| Compound | Space group | System | Method | Result | experiment |
|---|---|---|---|---|---|
| cubic BAs | F-43m | - | LAK | compression modulus 136 GPa | bulk modulus 148 GPa (cubic) |
| Tl2Cu2SnS4 | Ibam | on the r2SCAN structure | HISS | calculated E_g 1.29 eV | band gap 1.4 eV (powder) |
| AlTi₂C MAX phase | P6₃/mmc | - | HSE06+D3 | enthalpy of formation -0.83 eV per atom | - |
| SbO₂ | Pna2₁ | - | HSE06+D3 | calculated E_g 3.47 eV | band gap 3.26 eV (powder, UV-vis absorption at room temperature) |